Simulation summary

Compound  Space group  Case  Functional  Remark  Result  experimental value
TiSn2O4  P4_2/mbc, no. 135  Mn incorporated on the Ti sublattice, 1 in every 4 substituted  HSE  -  calculated largest E_g near the Fermi energy 0.998 eV; calculated energy of the lowest unoccupied state relative to the highest occupied state 0.998 eV; total magnetic moment per cell 3 μB; max. atomic spin moment m_s 2.941 μB  undoped TiSn2O4 (P42/mbc): band gap 1.5 eV (powder, surface photovoltage spectroscopy)
Zn4RbP3  R-3m, no. 166  neutral P vacancy (4-fold site), 32-atom supercell  GAM  doubtful: the moment doesn't fit the electron count, so bands are partly filled on this k-mesh  calculated largest E_g near the Fermi energy 0.204 eV; calculated energy of the lowest unoccupied state relative to the highest occupied state 0.000 eV  -